Calculated properties

Within HISS, Mo4Cu3 (Fmmm) ([001] axis strained by +3.6%, remaining dimensions unchanged) is found to have a D(E) averaged from about 0.2 eV below to about 0.2 eV above EF of 0.561 states/eV per atom. Tl2GeBr3Cl2I (Cm) was studied in DFT-PBEsol, where its D_calc equals 5.764 g/cm3, its mean nearest-neighbour distance equals 2.638 Å, its lattice parameter along the a axis equals 9.783 Å, its cell length b equals 10.68 Å, its lattice parameter c equals 7.009 Å and its β (conventional cell) equals 133.7 deg. In the lab, unstrained Ti3NiS6 (R-3) shows a = 5.88, c = 16.98 Å (diffraction). Ti3NiS6 (R-3) ([1-100] axis strained uniaxially by -3%) was studied in DFT (r2SCAN), where its lattice parameter along the a axis equals 5.761 Å, its lattice parameter c equals 17.05 Å, its D_calc equals 3.942 g/cm3, its mean nearest-neighbour distance equals 2.368 Å, its minimum distance from Ni to its nearest neighbors equals 2.344 Å and its distance from Ni to its farthest first-shell neighbor equals 2.408 Å. Within DFT (r2SCAN), MgZrPdAg (F-43m) is found to have a bulk modulus of 116 GPa. PdSe6Br2 (P-1) was studied in r2SCAN+rVV10, where its bulk modulus equals 21 GPa. Within DFT (r2SCAN), InBi (P2/m) (P2/m atomic arrangement with 50% mixed pairs) is found to have a D(E) averaged from about 0.4 eV below to about 0.4 eV above EF of 0.447 states/eV per atom. Within hybrid DFT (HSE06), GdAgSe2 (I41md) (P = 1.5 GPa) is found to have a computed Eg of 1.11 eV. Within rev-vdW-DF2, Sn5SSe5Te4 (P3m1) ((0001) in-plane biaxial strain of -2%) is found to have a V/N of 27.5 Å³ per atom. W3VCrN5 (R3m) was studied in MS0 (remark: not the ground state; doubtful: it includes the strain energy of another functional's geometry), where its formation energy equals -0.22 eV atom⁻¹. Within DFT-PBEsol, Lu2Zr2S7 (Fd-3m) (constrained to the La2Zr2S7 lattice) is found to have a Voigt–Reuss–Hill shear modulus of 22.88 GPa, a modulus of elasticity (Hill average) of 61.06 GPa, a C11 of 115.8 GPa, a C12 of 34.32 GPa and a C44 of 15.24 GPa. ScGaN2 (Cm) was studied in DFT (LDA), where its hole eff. mass (directional harmonic avg.) equals 0.340 m_0. Within DFT (LDA), C16H10ZnN4S4 (C2) (+2% biaxial strain in the (010) plane) (remark: doubtful) is found to have an electron band mass of 2.48 m_0.